First-principles data

Na3Sn2ClF6 in R-3c; PBE+D3; unit-cell edge length a: 5.742 Å; lattice parameter c: 43.148 Å; vs measured: a = 5.741, c = 43.503 Å (296 K, X-ray diffraction)
perovskite BaZrS3 in Pnma; BLYP; unit-cell edge length a: 7.280 Å; cell parameter along the b axis: 10.177 Å; lattice parameter c: 7.150 Å; vs measured: a = 7.056, b = 9.962, c = 6.996 Å (distorted perovskite (GdFeO3 type), single crystal, 100 K, Pnma setting, single-crystal X-ray diffraction, on the paper's own axes)
rock-salt CsH in Fm-3m; vdW-DF2; unit-cell edge length a: 6.453 Å; vs measured: a = 6.38 Å (NaCl type (B1))
gahnite (ZnAl2O4); LDA; unit-cell edge length a: 8.006 Å; vs measured: a = 8.085 Å (gahnite, spinel, 299 K, X-ray diffraction)
double perovskite Ca3WO6; PBE0; unit-cell edge length a: 5.531 Å; cell parameter along the b axis: 5.806 Å; lattice parameter c: 9.712 Å; lattice angle β: 124.50 deg; vs measured: a = 5.546, b = 5.809 Å (powder X-ray diffraction, on the paper's own axes)
pyrochlore Y2Ti2O7; revPBE; unit-cell edge length a: 10.217 Å; vs measured: a = 10.095 Å (pyrochlore, X-ray diffraction)
EuTiO3 in Pm-3m; optB88-vdW; unit-cell edge length a: 3.913 Å; vs measured: a = 3.897 Å (perovskite type)
orthorhombic I in Cmce; OFR2; unit-cell edge length a: 7.453 Å; cell parameter along the b axis: 4.477 Å; lattice parameter c: 9.717 Å; vs measured: a = 7.27, b = 4.79, c = 9.793 Å (diffraction, on the paper's own axes)
zircon (ZrSiO4); rev-vdW-DF2; unit-cell edge length a: 6.638 Å; lattice parameter c: 6.019 Å; vs measured: a = 6.604, c = 5.979 Å (zircon, synthetic)
Cs2HgSn3S8 in P212121; PBE+D3; unit-cell edge length a: 7.692 Å; cell parameter along the b axis: 12.224 Å; lattice parameter c: 17.990 Å; vs measured: a = 7.667, b = 12.341, c = 17.901 Å (293 K, diffraction, on the paper's own axes)
dioptase (CuSiO3·H2O); HSEsol; unit-cell edge length a: 14.493 Å; lattice parameter c: 7.684 Å; vs measured: a = 14.61, c = 7.8 Å (dioptase (phenacite type))
cubic ZrW2O8 in P213; MS2; unit-cell edge length a: 9.214 Å; vs measured: a = 9.149 Å (298 K, powder X-ray diffraction)